A freestanding sheet of Mg2Ga2S5 (space group P-3m1) (1-layer slab) was studied in HISS, where its calculated band gap equals 3.08 eV. the CaLa2O2 (101) surface (space group I4/mmm) (12.0 Å thick layer) was studied in HSE06 hybrid DFT, where its calculated band gap equals 0.00 eV. Within HISS, the Si3Ge2Sn (100) surface (space group I-4m2) (8.0 Å layer with hydrogen surface passivation) is found to have a calculated band gap of 1.67 eV. Within DFT-LDA, a film with its surfaces parallel to the (001) planes of Nb (about 14 Å thick, with molybdenum in place of the outermost niobium) is found to have a calculated band gap of 0.00 eV. Within HISS, the AgCd2GaSe4 (100) surface (space group I-42m) (15.0 Å thick layer) is found to have a calculated band gap of 1.95 eV. In experiments on bulk AgCd2GaSe4 (phase not stated), the band gap is 1.7 eV (293 K, approximate value). the ScV2 (110) surface (space group I4/mmm) (6.7 Å thick layer) was studied in HSE06 hybrid DFT, where its calculated band gap equals 0.00 eV. the Ti4AgAl5 (110) surface (space group P4/mmm) (6.0 Å thick layer) was studied in DFT (PBEsol), where its calculated band gap equals 0.00 eV. Within HISS, a freestanding sheet of GaTe (space group R-3m) (1-layer slab) is found to have a calculated band gap of 2.39 eV. Experimentally, GaTe (C2/m) has a band gap of 1.67 eV (nanostructure, 4 layers, room-temperature photoluminescence peak). Mg4Zr3TiO12 (space group P-1) was studied in HSE06 hybrid DFT, where its calculated band gap equals 4.47 eV. Within v2-sregTM, Sc6Te3SeS2 (space group C2/m) is found to have a calculated band gap of 0.00 eV. the YZn2Sn2 (001) surface (space group Cmcm) (6.5 Å thick layer) was studied in DFT (PBEsol), where its calculated band gap equals 0.00 eV. A freestanding sheet of HfVSe4 (space group P2_1/m) (2 ML) was studied in r²SCAN+D3(BJ), where its calculated band gap equals 0.00 eV. TiNH (space group P4/nmm) was studied in r2SCAN meta-GGA, where its calculated band gap equals 0.00 eV. Within r2SCAN meta-GGA, Pb2SO4F2 (space group C2/c) is found to have a calculated band gap of 4.25 eV. Within HSE06+D3(BJ), Sn2BiSbSe6 (space group R3) is found to have a calculated band gap of 0.36 eV. Within HSE06 hybrid DFT, the (10-10) surface of Nb2IrCo3 (space group P63/mmc) (8.2 Å film) is found to have a calculated band gap of 0.00 eV. Mo2Ru3Ni (space group Cm) was studied in r2SCAN meta-GGA, where its calculated band gap equals 0.00 eV. Within AM05, the LaAuZn2Ge (100) surface (space group I4mm) (8.5 Å thick layer) is found to have a calculated band gap of 0.00 eV. P8Se11S (space group P1) was studied in PBE0-1/3, where its calculated band gap equals 4.02 eV. the RbKS (110) surface (space group Pnma) (10.6 Å thick layer) was studied in rVV10, where its calculated band gap equals 1.48 eV. Within HSE06 hybrid DFT, Ni3GaC (space group R-3m) is found to have a calculated band gap of 0.00 eV. Within r2SCAN meta-GGA, the Y2PdAuAl4 (010) surface (space group Amm2) (6.5 Å thick layer) is found to have a calculated band gap of 0.00 eV. A film with its surfaces parallel to the (001) planes of ZrIn2 (thickness ≈ 14 Å) was studied in TM, where its calculated band gap equals 0.00 eV. Within HSE06 hybrid DFT, PbZrSe3 (space group Pnma) is found to have a calculated band gap of 1.61 eV. MoPt3Cu2 (space group P4/mmm) was studied in HSE06 hybrid DFT, where its calculated band gap equals 0.00 eV. Within r2SCAN meta-GGA, the (100) surface of Fe2NiAs (space group I4/mmm) (7.0 Å film) is found to have a calculated band gap of 0.00 eV. the Ta4Pd (010) surface (space group Fmmm) (4.5 Å thick layer) was studied in DFT (PBEsol), where its calculated band gap equals 0.00 eV. Within HSE06 hybrid DFT, Hf6AuAs2 (space group P-62m) is found to have a calculated band gap of 0.00 eV. Within HSE06 hybrid DFT, the GdCuCd (10-10) surface (space group P-62m) (12.8 Å thick layer) is found to have a calculated band gap of 0.00 eV. the FeTeO3F (001) surface (space group P2_1/c) (12.3 Å thick layer) was studied in HSE06 hybrid DFT (remark: not the ground state), where its calculated band gap equals 2.58 eV. GaB4As4Sb (space group I-4) was studied in GLLB-SC, where its calculated band gap equals 1.45 eV. Within HSE03, the TaRh2Al (110) surface (space group P4/mmm) (4.1 Å thick layer) is found to have a calculated band gap of 0.00 eV.